DFT results

formula, symmetry, case, experimental value, theory, result
Ru2YB2, Fddd, -, -, "r2SCAN, quasi-harmonic to first order", "r2SCAN-calculated average linear thermal expansivity at room temperature 5.2 ppm/K; mean α_L (r²SCAN, 300–1000 K) 6.3 ppm/K; Grüneisen γ (300 K, r²SCAN) 1.25; α_V B_T (300 K, r²SCAN) 2.93 MPa/K"
SrLiH2I, P4/nmm, -, -, DFT-r2SCAN, ρ 3.39 g/cm³; cohesive energy E_c 2.77 eV atom⁻¹
LaTe2O5Cl, P-1, -, -, r2SCAN+rVV10, ΔE_f -1.97 eV atom⁻¹
cubic WCaBa2O6, -, -, "WCaBa2O6 (I4/m): band gap 3.6 eV (powder, diffuse reflectance)", DFT-HSE06, calculated band-gap energy 4.32 eV
ZnTi2B2, Cmmm, -, -, "phonons alone in PBEsol, at 300 K", electron mean free path at room temperature 13.2 nm
NbB, Fm-3m, -, "NbB (δ, CrB type, Cmcm): linear thermal expansion coefficient 12.9 10⁻⁶/K", "PBEsol, fully quasi-harmonic", average linear CTE at room temperature from full quasi-harmonic PBEsol calculations 4.7 ppm/K
RbSbO2, P21/m, -, -, HSE06+D3, net magnetization 0.00 μB per atom
K2Sb, R-3m, -, -, r2SCAN+rVV10, calculated band-gap energy 0.31 eV
PbGeTe2, R3m, -, -, r2SCAN+rVV10, ρ 7.29 g/cm³; decomposition energy ΔE_d (compound minus competing phases) 47 meV per atom; cohesive energy E_c 3.27 eV atom⁻¹
PtC2N2, Cm, -, -, DFT-r2SCAN, mean atomic volume 18.9 Å^3/atom
Hg2SiSBr3, P-1, -, -, DFT-HSE06, calculated min. direct gap 2.51 eV
Sc2Hf3Ti7N12, P-3m1, -, -, DFT-r2SCAN, ΔE_f -1.96 eV atom⁻¹
WTiZnO6, R3, -, -, DFT-r2SCAN, mean atomic volume 11.5 Å^3/atom
HgF2, P63mc, -, HgF2 (Fm-3m): formation enthalpy -405 kJ/mol (298 K), r2SCAN+D4, ΔE_f -1.58 eV atom⁻¹
Ag3Zr2, I4/mmm, spin-unpolarized, -, DFT-r2SCAN, mean atomic volume 19.4 Å^3/atom
BeZn2I6, C222, -, -, DFT-HSE06, calculated min. direct gap 3.73 eV
CsY4Se5, P-6m2, -, -, r2SCAN+rVV10, net magnetization 0.00 μB per atom
LuBrO5H2, P1, -, -, r2SCAN+rVV10, mean atomic volume 11.5 Å^3/atom
LaIO4, Pc, -, -, r2SCAN+D4, net magnetization 0.00 μB per atom
alpha-NaN3, -, -, "NaN3 (R-3m): refractive index 1.52 (along c), size of the birefringence 0.36 (at 589 nm)", "PBEsol, of the electrons alone, at long wavelengths", real part of the refractive index 1.539; linear birefringence 0.432
Rb2Sn2O3, Pmmn, -, -, DFT-HSE06, calculated min. direct gap 1.91 eV
TiTl2F6, P-3m1, -, -, DFT-r2SCAN, effective mass of electrons 16.16 m_e
SnMgGeTe3, P3m1, -, -, DFT-r2SCAN, electronic part of the relative permittivity (ε_el) 23.59
Ti3CaS6, P-31m, -, -, DFT-r2SCAN, mean atomic volume 21.1 Å^3/atom